zinc-blende ZnSe by the study of doping limits (r2SCAN, against HSE06's band edges) => EC − EF at the n-type doping limit -0.147 eV, p-type dopability limit above the valence band edge -0.47 eV
rhombohedral MnFe3Si4 (space group R3, no. 146) by DFT-PBEsol => atomic volume 10.8 Å³/atom
monoclinic PdAu8Sc7S16 (space group C2/m, no. 12) by r2SCANh => formation energy from the elements -1.27 eV per atom
orthorhombic TmCl2F (space group Immm, no. 71) by DFT-HSE06 (remark: 4f levels left out) => calculated direct band gap 6.09 eV, calculated SOC-corrected band gap 5.83 eV
monoclinic MgZn2Se3 (space group Cc, no. 9), (010) surface plane by band alignment in G0W0 (on r2SCAN's bands) => E_vac − E_VBM at the G0W0 level 7.19 eV, electron affinity χ at the G_0W_0 level 3.87 eV, G0W0 driving force for photocatalytic hydrogen evolution at pH 7 0.16 eV, G0W0 driving force for oxygen evolution at pH 7 1.93 eV, G₀W₀ minimum band-edge margin for overall water splitting at neutral pH on the lowest-energy surface 0.16 eV
rhombohedral K4ZnAs2 (space group R-3m, no. 166) by r2SCAN+rVV10 => atomic volume 35.6 Å³/atom [expt.: volume 36.67 Å³/atom (293 K, diffraction)]
tetragonal FePt8 (space group I4/mmm, no. 139) by DFT-r2SCAN => formation energy from the elements -0.17 eV per atom
η-TiNi3 by DFT-r2SCAN => ρ 8.17 g/cc, decomposition energy (negative if stable) -98 meV atom⁻¹, cohesion energy 5.13 eV per atom, density of states at the Fermi energy 0.17 per eV per atom
Li2PdO2 (space group Immm) by DFT-r2SCAN => modulus of elasticity in shear 48.6 GPa, elastic modulus 126 GPa
tetragonal LuU2O2Se3 (space group I4/mmm, no. 139) by DFT-r2SCAN => atomic volume 21.0 Å³/atom
LaIr4In6 (space group I-42m), (100) surface by DFT-r2SCAN => surface energy σ 1.23 J m-2
trigonal Dy2O2S (space group P-3m1, no. 164) by DFT-HSE06 (remark: 4f levels left out) => calculated direct band gap 4.36 eV, calculated SOC-corrected band gap 4.02 eV
tetragonal Ca2Pd4As3 (space group I-4m2, no. 119), neutral Vac_Ca defect, calcium-rich environment by DFT-r2SCAN => formation energy 3.89 eV
tetragonal V5Si3 (space group I4/mcm, no. 140), (111) surface plane by DFT-r2SCAN => surface energy σ 2.73 J m-2
V5GaC2 (space group Immm), temperature: 300 by Boltzmann equation in PET-MAD, on a structure that the potential relaxed and DFT didn't (remark: without scattering by electrons; metallic, and in good metals electrons carry most of the heat; the lattice part leaves out scattering by electrons, so may be too high) => lattice thermal conductivity along the b axis at 300 K from the Boltzmann transport equation with a machine-learning potential 22.64 W m-1 K-1, MLIP-based BTE lattice thermal conductivity along c at 300 K 17.23 W m-1 K-1
hexagonal Zr2CTe (space group P6_3/mmc, no. 194) by r2SCAN+rVV10 => B0 146 GPa
K2Ge2O5 (space group C2/c) by r2SCAN+rVV10 => magnetic moment 0.00 Bohr magnetons per atom
tetragonal Ag2HgSiS4 (space group I-42m, no. 121) by DFT-r2SCAN => B0 63 GPa
petedunnite (CaZnSi2O6) (space group C2/c) by an optimally tuned hybrid with spin-orbit coupling => calculated band-gap energy 7.81 eV
Zr3O3N2 (space group Cmcm) by evGW0 => calculated band-gap energy 4.56 eV
triclinic KTe2F9 (space group P-1, no. 2) by r2SCAN+rVV10 => self-trapped hole level depth 3.21 eV, hole self-trapping energy 1.275 eV
monoclinic Hg24Cd8BTe32 (space group Cm, no. 8), spin-unpolarized by r2SCAN+rVV10 => ρ 7.32 g/cc, cohesion energy 1.97 eV per atom, density of states at the Fermi energy 0.089 per eV per atom
Rh5Pt4 (space group I4/mmm) by DFT-r2SCAN => B0 279 GPa
monoclinic Mo6Fe3NiN2 (space group P2_1, no. 4), (110) surface plane by DFT-r2SCAN (remark: on the FeNi side of (110), N next to Fe and Mo, H to Mo) => r2SCAN E_act for NH3_ads dissociation 0.70 eV, transition-state energy ETS for dissociative adsorption of NH3 (r²SCAN) -0.597 eV